Simulation summary

pyrite-type titanium dioxide by PET-MAD-S 1.6+D3(BJ) (machine-learned potential) → cell volume per atom 9.5 A^3/atom; vs experiment: TiO2 (P42/mnm): volume = 10.40 Å³/atom (diffraction)
TaSi4Ge5 (space group Cm) by GFN1-xTB (tight binding) → cell volume per atom 22.9 A^3/atom
LiAuTe (space group Fddd, No. 70), uniaxial [010] strain of -1.5% by DFT (PBE) → cell volume per atom 26.9 A^3/atom
spinel cobalt(II,III) oxide by DFT (PBE) (remark: not the ground state) → cell volume per atom 9.5 A^3/atom; vs experiment: volume = 9.43 Å³/atom (296 K, diffraction)
FeNiSi2 (space group Pmn21, No. 31), under biaxial strain of -3% in the (001) plane by PET-OMat-S (machine-learned potential) → cell volume per atom 11.5 A^3/atom
Zn2PI (space group P3m1, No. 156) by DFT-LDA → cell volume per atom 24.2 A^3/atom
hexagonal nickel(II) telluride, uniaxial [0001] strain of -2% by DFT-LDA → cell volume per atom 17.4 A^3/atom; vs experiment: unstrained NiTe (P63/mmc): volume = 18.45 Å³/atom (diffraction)
W4N3 (space group I4/mmm), at 8 GPa by r2SCAN meta-GGA → cell volume per atom 10.9 A^3/atom
GeSi3 (space group Pmm2, No. 25), at 2 gigapascals by PET-OMAD-S (machine-learned potential) → cell volume per atom 20.1 A^3/atom
CoCuGeSi (space group Pmc21, No. 26) by PET-OMat-S (machine-learned potential) → cell volume per atom 13.4 A^3/atom
cubic SrZrO3 (space group Pm-3m), at 6 GPa by PET-OMat-S (machine-learned potential) → cell volume per atom 14.0 A^3/atom; vs experiment: SrZrO3 (Pnma) at ambient pressure: volume = 13.79 Å³/atom (diffraction)
ZnPtAgGa (space group F-43m, No. 216) by DFT (PBE) → cell volume per atom 15.9 A^3/atom